| Crystal | Space group | System | experimental value | Functional | Remark | Computed band gap [eV] |
|---|---|---|---|---|---|---|
| In2O3 (001) | C2/c | 5.3-Å-thick slab | bulk In2O3 (cubic, Ia-3): band gap 2.8 eV (direct) | HSE06@PBE | - | 3.05 |
| MgBe3O4 | Cm | (010) surface, 4.3 Å film | - | HSE06@PBE | - | 5.25 |
| CoP | Pnma | (100) surface, 12.5 Å film | - | vdW-DF2 | - | 0.00 |
| ScInO3 | R-3 | (0001) surface, 4.7 Å film | - | r2SCAN+rVV10 | - | 2.59 |
| FeRuTaSc | P4mm | - | - | RPBE | - | 0.00 |
| zinc-blende GaN | F-43m | (110) surface, 9.5 Å film | bulk GaN (zincblende, F-43m): band gap 3.3 eV (low temperature) | HSE06@PBE | - | 2.83 |
| Hf2ZrSe4Te2 | C2/m | sheet, 2 layers | - | LDA | - | 0.00 |
| AlPt | - | thin film exposing the (110) face, ≈13 Å thick, Al → Mn substitution at the outermost Al sites | - | LDA | - | 0.00 |
| tungstenite (WS2) | P6_3/mmc | free-standing 2D crystal, layer count 2 | WS2 (monolayer, P63/mmc): optical gap 2.0 eV (monolayer, film, photoluminescence) | HSE06@PBE | - | 1.97 |
| GeSb2STe3 | R3m | - | - | HSE06 | doubtful: the gap is so narrow that the bands may be crossed or inverted | 0.05 |
| AlK2F5 | P4/mmm | - | - | HSE06@PBE | - | 8.74 |
| ScGaO3 (100) | C2/m | 12.7-Å-thick slab | - | HSE06 | - | 5.14 |
| InSbSeTe2 | R3m | - | - | LDA | doubtful: the gap is so narrow that the bands may be crossed or inverted | 0.12 |
| Ge2BiSb3Te8 | Pm | sheet, 1 layer | - | rev-vdW-DF2 | - | 0.33 |
| AlInPAs | R3m | - | - | r2SCAN | - | 1.12 |
| Cu2CdZnF8 | I422 | - | - | HSE06 | - | 5.03 |